First-principles data

[PBE] LiUIr2 (space group Fm-3m): density ρ = 15.36 g/cc, signed distance to the hull of all other phases (positive above) = 91 meV/atom, cohesive energy = 6.00 eV/atom, total density of states (TDOS) at E_F = 1.58 per eV per atom
[r²SCAN+rVV10] CsI3 (space group #166): density ρ = 4.68 g/cc, signed distance to the hull of all other phases (positive above) = 22 meV/atom, cohesive energy = 2.22 eV/atom [measured: CsI3 (Pnma): density = 4.47 g/cm³]
[r²SCAN+rVV10] RbV2OTe2 (space group P4/mmm): ΔE_f = -1.41 eV/atom
[r2SCAN] CsLi2(OH)3 (space group #11): net magnetic moment μ = 0.00 Bohr magnetons per atom
[r2SCAN] LaPtSn (space group #44): shear elastic modulus = 34 GPa, Young's modulus (Y) = 90 GPa
[PET-MAD, anharmonic (SCPH), static frequency at 300 K, on a structure that the potential relaxed and DFT didn't] KB2F7 (space group #14), temperature: 300: static SCPH frequency of the lowest zone-center optical mode at 300 K using an MLIP = 27 1/cm
[RPBE] K4NbSb3O12 (space group #166), compare: mixture: V_0 (RPBE) = 15.51 Å³ per atom, formation energy computed using the RPBE functional = -1.618 eV/atom
[an independent-particle absorption spectrum (r²SCAN+rVV10, shifted to HSE06's gap)] Rb3Cu2Ti2Cl13 (space group #25), gap: HSE06, wavelength: 589, thickness: 500: computed offset of the absorption edge above E_g = 0.18 eV, spread in the absorption edge across light polarizations = 0.27 eV, α at λ = 589 nm = 16.21 per μm, theoretical maximum solar cell efficiency for a film 500 nm thick = 30.2 %, refractive index at 589 nm = 2.13, double refraction for 589 nm light = 0.091
[PBE] WNiB (space group #62): ΔE_f = -0.36 eV/atom
[r2SCAN] BeMnN2 (space group I-42d): density ρ = 4.21 g/cc, signed distance to the hull of all other phases (positive above) = 199 meV/atom, cohesive energy = 4.76 eV/atom, total density of states (TDOS) at E_F = 0.31 per eV per atom
[r²SCAN+rVV10] Ba3Ni4Sb6 (space group #12): density ρ = 6.77 g/cc, signed distance to the hull of all other phases (positive above) = 42 meV/atom, cohesive energy = 3.97 eV/atom, total density of states (TDOS) at E_F = 0.48 per eV per atom
[r²SCAN+U] KPbVO4 (space group #164), NSP calculation: V/N = 16.3 Å³ per atom
[r2SCAN] NaNbSe2 (space group #194): V/N = 20.4 Å³ per atom [measured: volume = 20.10 Å³/atom (diffraction)]
[PBE] MnV2F6 (space group #136): ΔE_f = -2.41 eV/atom
[HSE06] LiLuO2 (space group #10): computed minimum direct band gap = 5.67 eV, density ρ = 7.05 g/cc, signed distance to the hull of all other phases (positive above) = 90 meV/atom
[PBE] antiperovskite Lu3InN (space group Pm-3m): V/N = 20.6 Å³ per atom [measured: volume = 20.39 Å³/atom (diffraction)]
[r2SCAN] HfIr3Si2 (space group P-3m1): net magnetic moment μ = 0.00 Bohr magnetons per atom
[HSE06] Rb2Nb2F11 (space group I4/mmm): computed band gap = 0.06 eV
[HSE06] AgGaSiSe4 (space group #7): computed band gap = 2.77 eV [measured: AgGaSiSe4 (orthorhombic): band gap = 2.33 eV (300 K)]
[r2SCAN] Li2SrCdN2 (space group #166): ΔE_f = -0.35 eV/atom
[r2SCAN] RbUF4 (space group #57): density ρ = 6.24 g/cc, signed distance to the hull of all other phases (positive above) = 35 meV/atom, cohesive energy = 5.27 eV/atom
[r2SCAN] Y4PtGa12 (space group #229): computed band gap = 0.00 eV
[r2SCAN] EuRhGa2 (space group Cmcm) (remark: the magnetic order is undecided): site magnetic moment (max.) = 6.70 Bohr magnetons, μ_0M_s = 1.02 T, spin polarization ratio at the Fermi energy (absolute value) = 46 %, magnetic energy difference ΔE = E_other − E_FM (lowest-energy other order) = 2 meV per magnetic atom
[r²SCAN+U] CsCrF3 (space group #123): V/N = 16.1 Å³ per atom